Simulation summary

Formula	Symmetry	Case	Functional	Remark	Volume [Å³ per atom]	experimental value
Mg2Hg4SSe5	P3m1, #156	(0001)-plane biaxial strain: -3%	r2SCAN-L	-	27.4	-
HfZr3VO10	R3m, #160	-	r2SCAN meta-GGA	-	10.5	-
CuSnCl3	Pm, #6	-	r2SCAN meta-GGA	-	27.5	-
Ni8Li	I4/mmm	-	HISS	doubtful	12.2	-
niobium diarsenide	C2/m, #12	(001)-plane biaxial strain: -1.2%	PET-OMat-S (machine-learned potential)	-	18.3	unstrained NbAs2 (C2/m): volume = 18.01 Å³/atom (295 K, diffraction)
Co2SbPO6	Cmcm, #63	-	DFT (PBEsol)	not the ground state	12.0	-
Ca2Sr2SiGe	P-4m2, #115	-	TM	-	33.1	-
C22H10Cl4N2	P-1, #2	-	PET-OMat-S+D3(BJ) (machine-learned potential)	-	12.3	volume = 12.57 Å³/atom (174 K, diffraction)
Cs2RbTaS2Se2	Cmm2, #35	-	DFT (PBEsol)	-	36.3	-
Mg2ZnO3	I4/mmm	+1% biaxial strain in the (100) plane	MACE-MPA-0 (machine-learned potential)	-	10.0	-
BeZnSiGeAs4	C2, #5	C2-type ordering	DFT (PBEsol)	-	20.5	-
Pb4HgTe5	C2/m, #12	-	GFN1-xTB (tight binding)	-	29.6	-
In5GaAs3Sb3	Pmm2, #25	(100)-plane biaxial strain: +0.75%	r2SCAN meta-GGA	-	31.1	-
HfOI2	R3m, #160	P = 1 GPa	rev-vdW-DF2	-	23.1	-
RuRh	P-3m1, #164	under uniaxial strain of +2% in the [11-20] direction	MACE-MPA-0 (machine-learned potential)	-	14.1	-
Bi8SeS5Te6	Pm, #6	-	rev-vdW-DF2	-	30.4	-
C20H12N4NiS8	P-1, #2	P = 3 GPa	r2SCAN+D3(BJ)	-	10.8	C20H12N4NiS8 (P-1) at ambient pressure: volume = 13.13 Å³/atom (293 K, diffraction)
SrPt4Sn	F-43m, #216	-	AM05	-	18.6	-
Hf3SSeTe4	P3m1, #156	P = 6 GPa	r2SCAN+D3(BJ)	-	24.7	-
Sc2SeTe2	R-3m, #166	-	rVV10	-	28.0	-
NbSn2PtS8	P2/m, #10	-	rev-vdW-DF2	-	21.6	-
Mo3Al4	I4/mmm	-	DFT (PBEsol)	-	15.1	-
Hf2RuAl3	P63/mmc, #194	under uniaxial strain of +3.6% in the [11-20] direction	HSEsol	-	16.7	-
Sc5Co4Pb	P4/mmm, #123	-	HSE06 hybrid DFT	doubtful: it relaxed to a cell whose proportions differ from the given one's by over 8%	18.1	-
Hf2Mn3Fe	R-3m, #166	(10-10)-plane biaxial strain: +1.5%	DFT (PBEsol)	-	13.8	-
Al4AsSb3	Pc, #7	-	PET-OMat-S+D3(BJ) (machine-learned potential)	-	27.4	-
NiFe	P4/nmm, #129	-	MEAM (force field)	-	11.4	NiFe (P4/mmm): volume = 11.49 Å³/atom (diffraction)
Pd2Ge	P4/nmm	-1.2% biaxial strain in the (001) plane	SG4	-	14.9	-
BaNi2Ge	P63/mmc, #194	-	HISS	-	20.1	-
Ti8AgPdZn2	I4/mmm, #139	under uniaxial strain of -1% in the [001] direction	r2SCAN meta-GGA	-	16.3	-
CoNiAl12	P-1, #2	under uniaxial strain of -1.2% in the [001] direction	DFT (PBEsol)	-	15.1	-
Li2O	Pnma	at 12 GPa	CHGNet 0.3.0 (machine-learned potential)	-	7.0	Li2O (Fm-3m) at ambient pressure: volume = 8.23 Å³/atom (diffraction)